Calculated properties

Q: What does r²SCAN+D3(BJ) give for BaHOBr (space group No. 186)?
A: The atomic volume is 23.4 Å3/atom.

Q: What does PBEsol give for AlRh2Cu (space group No. 225)?
A: The atomic volume is 12.8 Å3/atom.

Q: What does HSE06 give for W2Ca3N6 (space group No. 139) (-2.4% (001) biaxial strain)?
A: The atomic volume is 13.1 Å3/atom.

Task: estimate the r²SCAN+D3(BJ) result for Ta2AlLuO8 (space group No. 44).
Answer: atomic volume 11.5 Å3/atom

Q: What does PET-MAD-S 1.6 (machine-learned potential) give for In5NP4 (space group Imm2)?
A: The atomic volume is 23.3 Å3/atom.

Q: What does r2SCAN give for Cu2RhAu (space group No. 123)?
A: The atomic volume is 13.5 Å3/atom.

Q: What does BLYP give for PtBaSb (space group No. 187)?
A: The atomic volume is 32.2 Å3/atom.

Task: estimate the PBEsol+U result for Co3KCs2Se6 (space group No. 12).
Answer: atomic volume 22.3 Å3/atom

Task: estimate the r2SCAN result for delta-HfN (+2% (111) biaxial strain).
Answer: atomic volume 11.9 Å3/atom
In the lab, unstrained HfN (Fm-3m) shows a volume of 11.53 Å³/atom (diffraction).

Q: What does MS0 give for MoRu4Al3 (space group P4/mmm)?
A: The atomic volume is 13.6 Å3/atom.

Q: What does r²SCAN+SOC give for Ga3AlAs2Sb2 (space group R3m)?
A: The atomic volume is 25.9 Å3/atom.

Q: What does PBEsol give for Mg2PbSeTe2 (space group No. 8)?
A: The atomic volume is 34.2 Å3/atom.

Q: What does PBEsol give for CoCu2In2 (space group P3m1) (at 16 GPa)?
A: The atomic volume is 14.2 Å3/atom.

Q: What does PBEsol give for Al2GaB2N5 (space group No. 44)?
A: The atomic volume is 8.6 Å3/atom.

Task: estimate the SevenNet-0 (machine-learned potential) result for AgCdSeF (space group P4/nmm).
Answer: atomic volume 18.3 Å3/atom

Task: estimate the LDA result for CuAgBr2 (space group P-4m2).
Answer: atomic volume 24.4 Å3/atom